When an As substitutional on Te in orthorhombic Zn₄S₃Te (Amm2) (1 in every 4 substituted) is calculated with HSE06, the computed widest band gap in the vicinity of the Fermi level is 1.273 eV.

We ran PBEsol+D3 on monoclinic Zn₂Si₂PAs₃ (C2) and found that its computed widest band gap in the vicinity of the Fermi level is 1.160 eV and its computed ε(lowest unoccupied) − ε(highest occupied) is 1.160 eV.

We ran HSE06 on Te substituting for S (2-fold site) in PdGeS2Se (C2/m) (1 in 12) and found that its computed widest band gap in the vicinity of the Fermi level is 1.806 eV and its computed ε(lowest unoccupied) − ε(highest occupied) is 1.806 eV.

We ran HSE06 on cubic barium zirconium oxide (Pm3̄m) and found that its computed widest band gap in the vicinity of the Fermi level is 4.704 eV and its computed ε(lowest unoccupied) − ε(highest occupied) is 4.704 eV. Experiment gives it a band gap of 5.3 eV (cubic perovskite).

We ran HSEsol on Sb substituting for Pd in Rb2PdH4 (P42/mnm) (1 in 8) and found that its computed widest band gap in the vicinity of the Fermi level is 1.650 eV, its computed ε(lowest unoccupied) − ε(highest occupied) is 1.115 eV, its total magnetic moment per cell is 1 Bohr magnetons and its largest local magnetic moment (spin contribution) is 0.216 Bohr magnetons.

When a Nb substitutional on Sn in triclinic TlHSnF₆ (P1) (1 in every 4 substituted) is calculated with GGA-PBEsol, the computed widest band gap in the vicinity of the Fermi level is 3.913 eV and the computed ε(lowest unoccupied) − ε(highest occupied) is 0.030 eV.

When a Sb substitutional on Hg (site 1 of 2) in tetragonal AgHg₂BSe₄ (I4̄) (1 in every 8 substituted) is calculated with HSE06, the computed widest band gap in the vicinity of the Fermi level is 0.489 eV and the computed ε(lowest unoccupied) − ε(highest occupied) is 0.000 eV.

When a neutral Zn vacancy defect in orthorhombic MgCd₂ZnTe₄ (Pmm2) (32-site supercell) is calculated with HSE06, the computed widest band gap in the vicinity of the Fermi level is 1.960 eV.

We ran DD-RSH-CAM on trigonal CaTlSbCl₆ (P312) and found that its computed widest band gap in the vicinity of the Fermi level is 5.036 eV and its computed ε(lowest unoccupied) − ε(highest occupied) is 5.036 eV.

We ran OFR2 on a K substitutional on Sr in orthorhombic SrAg₂S₂ (Fddd) (1 in every 6 substituted) and found that its computed widest band gap in the vicinity of the Fermi level is 2.154 eV and its computed ε(lowest unoccupied) − ε(highest occupied) is 0.000 eV.

We ran HSE06 on Na substituting for Sr in SrY2O4 (Cmcm) (16.7% Na) and found that its computed widest band gap in the vicinity of the Fermi level is 4.308 eV, its computed ε(lowest unoccupied) − ε(highest occupied) is 0.000 eV, its total magnetic moment per cell is 1 Bohr magnetons and its largest local magnetic moment (spin contribution) is 0.148 Bohr magnetons. In experiments on undoped SrY2O4 (Pnma), the band gap is 6.1 eV (vacuum-ultraviolet reflectance).

We ran HSE06 on neutral interstitial O in rhombohedral YCuF₆ (R3̄) (32-site supercell) and found that its computed widest band gap in the vicinity of the Fermi level is 3.620 eV, its computed ε(lowest unoccupied) − ε(highest occupied) is 2.611 eV, its total magnetic moment per cell is 8 Bohr magnetons and its largest local magnetic moment (spin contribution) is 1.343 Bohr magnetons.

We ran HSE06 on Sb substituting for Cd (site 1 of 2) in Cd2Zn5Te7 (R3m) (1 in 6) (remark: doubtful) and found that its computed widest band gap in the vicinity of the Fermi level is 0.728 eV, its computed ε(lowest unoccupied) − ε(highest occupied) is 0.000 eV, its total magnetic moment per cell is 0.000 Bohr magnetons and its largest local magnetic moment (spin contribution) is 0.000 Bohr magnetons.

When a neutral Ga vacancy defect (site 2 of 3) in monoclinic Ga₃Al₃N₅P (Pm) (24-site supercell) is calculated with TM, the computed widest band gap in the vicinity of the Fermi level is 0.300 eV and the computed ε(lowest unoccupied) − ε(highest occupied) is 0.000 eV.

When a La substitutional on Th in monoclinic K₂BaThS₄ (P2/m) (1 in every 4 substituted) is calculated with r²SCAN, the computed widest band gap in the vicinity of the Fermi level is 2.913 eV and the computed ε(lowest unoccupied) − ε(highest occupied) is 0.000 eV.

We ran OFR2 on Cs2BrClF2 (I4mm) and found that its computed widest band gap in the vicinity of the Fermi level is 2.890 eV and its computed ε(lowest unoccupied) − ε(highest occupied) is 2.890 eV.

We ran r²SCAN on a P substitutional on N (site 2 of 7) in monoclinic YSc₅AlN₇ (Cm) (1 in every 14 substituted) and found that its computed widest band gap in the vicinity of the Fermi level is 0.552 eV and its computed ε(lowest unoccupied) − ε(highest occupied) is 0.552 eV.

We ran HSE06 on neutral P on the As site (site 2 of 6) in trigonal Ga₄PAs₃ (P3m1) (48-site supercell) and found that its computed widest band gap in the vicinity of the Fermi level is 1.360 eV and its computed ε(lowest unoccupied) − ε(highest occupied) is 1.360 eV. As measured, Ga4PAs3 (alloy, F-43m) has a band gap of 1.72 eV (film, photoluminescence).

When trigonal CdGeTeO₆ (P312) is calculated with HSE06, the computed widest band gap in the vicinity of the Fermi level is 3.738 eV and the computed ε(lowest unoccupied) − ε(highest occupied) is 3.738 eV.

We ran HLE17 on a P substitutional on Se (site 2 of 3) in monoclinic Mg₂CdSe₃ (Cc) (1 in every 18 substituted) and found that its computed widest band gap in the vicinity of the Fermi level is 1.593 eV and its computed ε(lowest unoccupied) − ε(highest occupied) is 0.950 eV.

We ran HSE06 on Sr substituting for Ca in CaGeO3 perovskite (Pnma) (1 in 8) and found that its computed widest band gap in the vicinity of the Fermi level is 3.697 eV and its computed ε(lowest unoccupied) − ε(highest occupied) is 3.697 eV.

When a neutral Se vacancy defect (site 2 of 3) in wurtz-stannite AgCd₂GaSe₄ (Pmn2₁) (32-site supercell) is calculated with mTASK, the computed widest band gap in the vicinity of the Fermi level is 1.792 eV and the computed ε(lowest unoccupied) − ε(highest occupied) is 1.792 eV. In experiments on undoped AgCd2GaSe4 (Pmn21), the band gap is 1.7 eV (293 K, optical absorption edge).

When a Zn substitutional on Cd in cubic Mg₃CdSe₄ (P4̄3m) (1 in every 8 substituted) is calculated with TM, the computed widest band gap in the vicinity of the Fermi level is 2.275 eV and the computed ε(lowest unoccupied) − ε(highest occupied) is 2.275 eV.

When rhombohedral IrAlF₆ (R3̄) is calculated with LDA, the computed widest band gap in the vicinity of the Fermi level is 2.057 eV and the computed ε(lowest unoccupied) − ε(highest occupied) is 2.057 eV.